DFT results

With DFT (PBEsol), we obtain for WRu2Si [P4/mmm] a lowest optical-branch frequency at the BZ center (negative for an imaginary mode) of 137.8 cm^-1.

Calculations on LuScAu2O6 [P2/m] (under biaxial strain of +4.5% in the (100) plane, other dimensions fixed) with DFT (PBEsol) yield a lowest optical-branch frequency at the BZ center (negative for an imaginary mode) of -49.11 cm^-1.

Calculations on zirconium monogermanide [Cmcm] (lattice parameters set to ZrSi values) with DFT (PBEsol) yield a lowest optical-branch frequency at the BZ center (negative for an imaginary mode) of 111.4 cm^-1.

With r2SCAN meta-GGA, we obtain for NiCuAl [Imma] a lowest optical-branch frequency at the BZ center (negative for an imaginary mode) of -105.4 cm^-1.

Calculations on K2Cd2OSe2 [C2/m] (-3% biaxial strain parallel to (010)) with r2SCAN meta-GGA yield a lowest optical-branch frequency at the BZ center (negative for an imaginary mode) of 66.65 cm^-1.

Calculations on elemental fluorine [R-3m] (pressurized to 1.5 GPa) with rVV10 yield a lowest optical-branch frequency at the BZ center (negative for an imaginary mode) of 61.30 cm^-1.

With r2SCAN meta-GGA, we obtain for Al4P2AsSb [R3m] a lowest optical-branch frequency at the BZ center (negative for an imaginary mode) of 55.32 cm^-1, a mean κ_lat (T = 300 K) of 31.65 W/m-K, a κ_ph(300 K) perpendicular to the c axis of 40.34 W/m-K and an isotopically pure lattice thermal conductivity κ_pure at room temperature, averaged over x, y and z of 31.93 W/m-K.

With DFT (PBEsol), we obtain for chalcopyrite magnesium germanium diphosphide (uniaxial strain ε = +2.4% along [001]) a lowest optical-branch frequency at the BZ center (negative for an imaginary mode) of 98.68 cm^-1, a one-third of the trace of the high-frequency dielectric tensor of 9.803 and a long-wavelength refractive index n_∞ averaged over polarisation directions of 3.131.

With SevenNet-l3i5 (machine-learned potential), we obtain for Sc2Fe3Ir [R-3m] a lowest optical-branch frequency at the BZ center (negative for an imaginary mode) of 93.72 cm^-1.

Calculations on NiCuSn4 [P4/mmm] (sheared by +3.6% between the [110] and [001] axes) with r2SCAN meta-GGA yield a lowest optical-branch frequency at the BZ center (negative for an imaginary mode) of 62.90 cm^-1.

Calculations on Cu2CdGeSeSTe2 [Cm] with r2SCAN meta-GGA yield a lowest optical-branch frequency at the BZ center (negative for an imaginary mode) of 45.50 cm^-1.

With DFT (PBEsol), we obtain for Fr2ZnF5 [P4/mmm] (uniaxial strain ε = +1% along [110]) a lowest optical-branch frequency at the BZ center (negative for an imaginary mode) of 40.26 cm^-1.

Calculations on Bi2As2STe5 [R3m] (on the lattice of Bi2Sb2STe5) with rVV10 yield a lowest optical-branch frequency at the BZ center (negative for an imaginary mode) of -31.75 cm^-1.

With HSE06+D3, we obtain for Ga2TeS [P63mc] (pressurized to 4 GPa) a lowest optical-branch frequency at the BZ center (negative for an imaginary mode) of 25.84 cm^-1.

With DFT-LDA, we obtain for InAlPSb [P-4m2] a lowest optical-branch frequency at the BZ center (negative for an imaginary mode) of 46.05 cm^-1.

Calculations on ScInW2N6 [Pm] (-3% biaxial strain in the (100) plane) with DFT (PBEsol) yield a lowest optical-branch frequency at the BZ center (negative for an imaginary mode) of 52.35 cm^-1.

Calculations on NiPtAg2O4 [P2/m] (uniaxial strain ε = -1.5% along [010]) with PET-OMat-S (machine-learned potential) yield a lowest optical-branch frequency at the BZ center (negative for an imaginary mode) of 26.98 cm^-1.

Calculations on H2SeCl [P1] (pressurized to 4 GPa) with r2SCAN+D3(BJ) yield a lowest optical-branch frequency at the BZ center (negative for an imaginary mode) of 36.72 cm^-1.

Calculations on AlSnTe3 [P-31m] (-1% biaxial strain parallel to (0001)) with r2SCAN+rVV10 yield a lowest optical-branch frequency at the BZ center (negative for an imaginary mode) of 30.70 cm^-1.

With DFT (PBEsol), we obtain for Na2SnGeCl6 [R3] (under uniaxial strain of -1.5% in the [1-100] direction, other dimensions fixed) a lowest optical-branch frequency at the BZ center (negative for an imaginary mode) of 47.03 cm^-1, a one-third of the trace of the high-frequency dielectric tensor of 3.715 and a long-wavelength refractive index n_∞ averaged over polarisation directions of 1.927.

With HSE06 hybrid DFT, we obtain for half-Heusler MgPtSb (-1% biaxial strain parallel to (110)) a lowest optical-branch frequency at the BZ center (negative for an imaginary mode) of 138.3 cm^-1.

With r2SCAN meta-GGA, we obtain for Sr2CoAuC [P4/mmm] a lowest optical-branch frequency at the BZ center (negative for an imaginary mode) of 38.54 cm^-1.

Calculations on Mo2C [R-3m] with r2SCAN meta-GGA yield a lowest optical-branch frequency at the BZ center (negative for an imaginary mode) of 153.4 cm^-1, a ρ_ph(300 K) in the ab plane of 12.82 μΩ-cm, an e-ph resistivity at room temperature (I ∥ c) of 18.82 μΩ-cm, a λ_ep of 0.504 and an electron mean free path at room temperature of 6.005 nm. Measurements on Mo2C (Pbcn) find an electron–phonon coupling constant of 0.51 (polycrystal, by McMillan's formula, inverted McMillan formula). Measurements on Mo2C (hexagonal, P63/mmc) find a resistivity of 41 μΩ cm (single crystal, along c, approximate, annealed at 2200 C for 4 h). Measurements on Mo2C (phase not stated) find a resistivity of 57 μΩ cm.

With DFT (PBEsol), we obtain for ferroelectric orthorhombic zirconium(IV) oxide a lowest optical-branch frequency at the BZ center (negative for an imaginary mode) of 124.0 cm^-1, a mean κ_lat (T = 300 K) of 9.089 W/m-K and an isotopically pure lattice thermal conductivity κ_pure at room temperature, averaged over x, y and z of 9.170 W/m-K. In the lab, ZrO2 (cubic, Fm-3m) shows a thermal conductivity of 2 W/(m K) (ceramic).

Calculations on ZrTi2B6 [R-3m] with DFT (PBEsol) yield a lowest optical-branch frequency at the BZ center (negative for an imaginary mode) of 292.7 cm^-1.

With r2SCAN meta-GGA, we obtain for Mg5S4Te [I-4m2] a lowest optical-branch frequency at the BZ center (negative for an imaginary mode) of 54.20 cm^-1, a one-third of the trace of the high-frequency dielectric tensor of 4.082, a long-wavelength refractive index n_∞ averaged over polarisation directions of 2.020 and a birefringence n_∥ − n_⊥ relative to the optic axis of -0.004.

Calculations on SnGe4 [R3m] (uniaxial strain ε = +0.8% along [0001]) with r2SCAN meta-GGA yield a lowest optical-branch frequency at the BZ center (negative for an imaginary mode) of 39.93 cm^-1.

With r2SCAN meta-GGA, we obtain for mercury(II) selenide [R3m] a lowest optical-branch frequency at the BZ center (negative for an imaginary mode) of 19.03 cm^-1.

With DFT (PBEsol), we obtain for ZrZnGa2 [P4/mmm] a lowest optical-branch frequency at the BZ center (negative for an imaginary mode) of 122.3 cm^-1.

With HISS, we obtain for ZrVRu2 [Fm-3m] a lowest optical-branch frequency at the BZ center (negative for an imaginary mode) of 167.0 cm^-1.

With rVV10, we obtain for Sn2PtS4Se2 [C2/m] (under biaxial strain of +1% in the (100) plane, other dimensions fixed) a lowest optical-branch frequency at the BZ center (negative for an imaginary mode) of 51.90 cm^-1.

Calculations on PtNi5Sn2 [I4/mmm] with SevenNet-l3i5 (machine-learned potential) yield a lowest optical-branch frequency at the BZ center (negative for an imaginary mode) of 53.24 cm^-1.